At the PBEsol level, cubic HfO2 (space group Fm-3m) shows a volume of 10.7 Å³/atom. As measured, it has a volume of 11.15 Å³/atom (diffraction).

According to PBEsol, trigonal MgZn3O4 (space group P3m1) ((0001) in-plane biaxial strain of +0.8%) has a volume of 11.9 Å³/atom.

According to PBE, HgZnSeTe (space group R3m) (-1% uniaxial strain along [11-20]) has a volume of 29.9 Å³/atom.

At the LDA level, orthorhombic ScAl2N3 (space group Immm) shows a volume of 9.2 Å³/atom.

According to PBEsol, tetragonal Hf2Ta3Nb2C7 (space group I4mm) ((001) in-plane biaxial strain of -1%) has a volume of 11.1 Å³/atom.

According to PBEsol, rhombohedral CdGa2O4 (space group R3m) has a volume of 11.9 Å³/atom.

According to PET-MAD-S 1.6 (machine-learned potential), monoclinic VW2MoSi8 (space group P2/m) ((010) in-plane biaxial strain of +2%) has a volume of 13.5 Å³/atom.

According to PBEsol, monoclinic CdZnW2O8 (space group P2) ((100) in-plane biaxial strain of +3%) has a volume of 12.1 Å³/atom.

According to PBEsol, monoclinic SiC (space group Cm) (uniaxial strain ∥ [010]: +0.8%) has a volume of 10.9 Å³/atom. In experiments on unstrained SiC (R3m), the volume is 10.36 Å³/atom (diffraction).

According to PBE, trigonal Ta3NbC2N2 (space group P3m1) (uniaxial strain ∥ [0001]: +2%) has a volume of 13.7 Å³/atom.

At the PET-MAD-S 1.6 (machine-learned potential) level, tetragonal Li6SiWTe8 (space group P-42m) ((001) in-plane biaxial strain of -0.8%) shows a volume of 35.4 Å³/atom.

At the PBEsol level, monoclinic CdHg2Zn3Te6 (space group Cm) shows a volume of 31.1 Å³/atom.

At the PET-OMat-S (machine-learned potential) level, tetragonal PbTiO3 (space group P4mm) ((001) in-plane biaxial strain of -2%) shows a volume of 14.0 Å³/atom. In the lab, unstrained PbTiO3 (P4mm) shows a volume of 12.63 Å³/atom (diffraction).

At the PBEsol level, rhombohedral ScAlCO (space group R-3m) shows a volume of 11.5 Å³/atom. As measured, it has a volume of 11.55 Å³/atom (293 K, diffraction).

At the GFN1-xTB (tight binding) level, Ga2AlAs3 (space group P-4m2) (+4.5% biaxial strain in the (110) plane) shows a volume of 24.1 Å³/atom.

At the PET-OMat-S (machine-learned potential) level, monoclinic Al4AsSb3 (space group Cm) (0.5 GPa) shows a volume of 28.2 Å³/atom.

At the LDA level, rhombohedral In4AlN5 (space group R3m) shows a volume of 14.3 Å³/atom.

According to SCAN, trigonal GaAlAs2 (space group P3m1) has a volume of 22.8 Å³/atom.

At the PBE level, B2 RbI ((001) in-plane biaxial strain of -1%) shows a volume of 44.6 Å³/atom. Experiment gives unstrained RbI (Fm-3m) a volume of 49.47 Å³/atom (diffraction).

At the SevenNet-0 (machine-learned potential) level, trigonal Al5BN6 (space group P3m1) shows a volume of 9.9 Å³/atom.

At the PBE level, orthorhombic TiNb (space group Cmmm) shows a volume of 17.6 Å³/atom.

According to LDA, trigonal GaYN2 (space group P3m1) has a volume of 14.3 Å³/atom.

According to r2SCAN, rhombohedral GaAl6P7 (space group R3m) has a volume of 20.5 Å³/atom.

At the PET-OMat-S (machine-learned potential) level, orthorhombic SrIn2Al2 (space group Imm2) shows a volume of 26.0 Å³/atom.